Task: estimate the DFT (r2SCAN) result for spinel CdY2Se4 (space group Fd-3m).
Answer: Poisson's ratio from the Hill-averaged bulk and shear moduli 0.348, longitudinal sound speed in the polycrystalline material 4.119 km s⁻¹, transverse wave speed c_T in a polycrystalline solid 1.990 km s⁻¹ and Debye temperature from elastic constants 217.1 K

Q: What does DFT (r2SCAN) give for cubic potassium manganese fluoride (remark: not the ground state)?
A: The Poisson's ratio from the Hill-averaged bulk and shear moduli is 0.311, the longitudinal sound speed in the polycrystalline material is 5.856 km s⁻¹, the transverse wave speed c_T in a polycrystalline solid is 3.066 km s⁻¹ and the Debye temperature from elastic constants is 417.3 K.
When it is measured, the Poisson's ratio is 0.294 (perovskite, single crystal, 298 K, Hill average of single-crystal constants, ultrasonic pulse), the longitudinal speed of sound is 5.581 km/s (cubic perovskite, 298 K, Hill average of single-crystal elastic constants, ultrasonic pulse), the transverse speed of sound is 3.08 km/s (perovskite structure, polycrystal) and the Debye temperature is 418 K (295 K, from elastic constants).

Q: What does PBE+D3(BJ) give for rock-salt lithium chloride (space group Fm-3m)?
A: The Poisson's ratio from the Hill-averaged bulk and shear moduli is 0.224, the longitudinal sound speed in the polycrystalline material is 5.836 km s⁻¹, the transverse wave speed c_T in a polycrystalline solid is 3.479 km s⁻¹ and the Debye temperature from elastic constants is 455.6 K.
Experimentally, it has a Poisson's ratio of 0.248 (rock salt, 295 K, Hill average of single-crystal constants, ultrasonic pulse), a longitudinal speed of sound of 5.256 km/s (rock salt, 295 K, Hill average of single-crystal constants, ultrasonic pulse), a transverse speed of sound of 3.058 km/s (298 K) and a Debye temperature of 420 K (from measurements near half the Debye temperature).

Q: What does DFT-PBEsol give for Ni1 Si1 Ti1 (space group F-43m)?
A: The Poisson's ratio from the Hill-averaged bulk and shear moduli is 0.251, the longitudinal sound speed in the polycrystalline material is 7.534 km s⁻¹, the transverse wave speed c_T in a polycrystalline solid is 4.346 km s⁻¹ and the Debye temperature from elastic constants is 596.2 K.

Task: estimate the DFT-PBE result for zinc-blende boron arsenide.
Answer: Poisson's ratio from the Hill-averaged bulk and shear moduli 0.140, hardness (Vickers, empirical estimate) 18.95 GPa, longitudinal sound speed in the polycrystalline material 7.667 km s⁻¹, transverse wave speed c_T in a polycrystalline solid 4.960 km s⁻¹ and Debye temperature from elastic constants 673.0 K
Experimentally, it has a Poisson's ratio of 0.22 (cubic), a microindentation hardness of 19 GPa and a Debye temperature of 800 K (zincblende).

Q: What does DFT (LDA) give for face-centered cubic copper (remark: doubtful)?
A: The Poisson's ratio from the Hill-averaged bulk and shear moduli is 0.353, the longitudinal sound speed in the polycrystalline material is 5.451 km s⁻¹, the transverse wave speed c_T in a polycrystalline solid is 2.600 km s⁻¹ and the Debye temperature from elastic constants is 393.2 K.
In experiments on it, the Poisson's ratio is 0.35 (fcc), the longitudinal speed of sound is 5.01 km/s (approximate), the transverse speed of sound is 2.33 km/s (polycrystal) and the Debye temperature is 315 K (3-layer polytype, calorimetric, Debye curve fitted where Cm = half of 3R).

Q: What does DFT-PBE give for gray tin (tin)?
A: The Poisson's ratio from the Hill-averaged bulk and shear moduli is 0.261, the hardness (Vickers, empirical estimate) is 3.104 GPa, the longitudinal sound speed in the polycrystalline material is 3.447 km s⁻¹, the transverse wave speed c_T in a polycrystalline solid is 1.960 km s⁻¹ and the Debye temperature from elastic constants is 194.9 K.
As measured, Sn (Fd-3m) has a Debye temperature of 210 K (gray, calorimetric, low-temperature limit). As measured, Sn (I41/amd) has a Poisson's ratio of 0.36, a longitudinal speed of sound of 3.32 km/s (polycrystal, 295 K) and a transverse speed of sound of 1.67 km/s (298 K). As measured, Sn (bct, I41/amd) has a Vickers hardness of 0.049 GPa (annealed).

Task: estimate the DFT-PBEsol result for O4 Si1 Sn1 (space group F-43m).
Answer: Poisson's ratio from the Hill-averaged bulk and shear moduli 0.407, longitudinal sound speed in the polycrystalline material 7.374 km s⁻¹, transverse wave speed c_T in a polycrystalline solid 2.924 km s⁻¹ and Debye temperature from elastic constants 349.9 K

Q: What does DFT (r2SCAN) give for rock-salt silver bromide?
A: The Poisson's ratio from the Hill-averaged bulk and shear moduli is 0.399, the longitudinal sound speed in the polycrystalline material is 3.033 km s⁻¹, the transverse wave speed c_T in a polycrystalline solid is 1.246 km s⁻¹ and the Debye temperature from elastic constants is 145.2 K.
Experiment gives it a Poisson's ratio of 0.401 (treated as isotropic solid), a longitudinal speed of sound of 3.06 km/s (low temperature, LA phonon velocity near zone centre) and a Debye temperature of 150 K.

Task: estimate the DFT-PBE result for Ni2Y (space group Fd-3m).
Answer: Poisson's ratio from the Hill-averaged bulk and shear moduli 0.322, longitudinal sound speed in the polycrystalline material 5.115 km s⁻¹, transverse wave speed c_T in a polycrystalline solid 2.621 km s⁻¹ and Debye temperature from elastic constants 352.7 K
Experimentally, Ni2Y (F-43m) has a Debye temperature of 295 K (polycrystal, calorimetric, Cp/T against T² below 4 K).

Task: estimate the PBE+D3(BJ) result for ZB indium phosphide.
Answer: Poisson's ratio from the Hill-averaged bulk and shear moduli 0.291, hardness (Vickers, empirical estimate) 4.799 GPa, longitudinal sound speed in the polycrystalline material 4.773 km s⁻¹, transverse wave speed c_T in a polycrystalline solid 2.593 km s⁻¹ and Debye temperature from elastic constants 292.2 K
Experimentally, InP (F-43m) has a Poisson's ratio of 0.36, a Knoop hardness of 5.4 GPa, a longitudinal speed of sound of 5.13 km/s, a transverse speed of sound of 3.1 km/s and a Debye temperature of 321 K.

Task: estimate the DFT-PBEsol result for C1 Cd2 (space group Fm-3m).
Answer: Poisson's ratio from the Hill-averaged bulk and shear moduli 0.333, longitudinal sound speed in the polycrystalline material 4.302 km s⁻¹, transverse wave speed c_T in a polycrystalline solid 2.153 km s⁻¹ and Debye temperature from elastic constants 284.2 K

Task: estimate the AM05 result for cesium lithium tungstate (CsLiWO4) (space group F-43m).
Answer: Poisson's ratio from the Hill-averaged bulk and shear moduli 0.390, longitudinal sound speed in the polycrystalline material 3.414 km s⁻¹, transverse wave speed c_T in a polycrystalline solid 1.453 km s⁻¹ and Debye temperature from elastic constants 175.8 K

Q: What does DFT (r2SCAN) give for simple cubic arsenic?
A: The Poisson's ratio from the Hill-averaged bulk and shear moduli is 0.282, the longitudinal sound speed in the polycrystalline material is 4.942 km s⁻¹, the transverse wave speed c_T in a polycrystalline solid is 2.724 km s⁻¹ and the Debye temperature from elastic constants is 334.0 K.
As measured, As (R-3m) has a Debye temperature of 275 K (calorimetric, fit at T near theta/2).

Task: estimate the DFT-PBEsol result for PbTiO3 (space group Pm-3m) (on the lattice of BaTiO3).
Answer: Poisson's ratio from the Hill-averaged bulk and shear moduli 0.265, longitudinal sound speed in the polycrystalline material 5.785 km s⁻¹, transverse wave speed c_T in a polycrystalline solid 3.271 km s⁻¹ and Debye temperature from elastic constants 465.0 K
Measurements on unstrained PbTiO3 (phase not stated) find a Poisson's ratio of 0.2 (approximate, ceramic with PbTiO3 main phase). Measurements on unstrained PbTiO3 (P4mm) find a Debye temperature of 337 K (polycrystal, calorimetric, specific heat).

Q: What does DFT-PBEsol give for half-Heusler ScNiSb?
A: The Poisson's ratio from the Hill-averaged bulk and shear moduli is 0.237, the longitudinal sound speed in the polycrystalline material is 5.590 km s⁻¹, the transverse wave speed c_T in a polycrystalline solid is 3.280 km s⁻¹ and the Debye temperature from elastic constants is 410.9 K.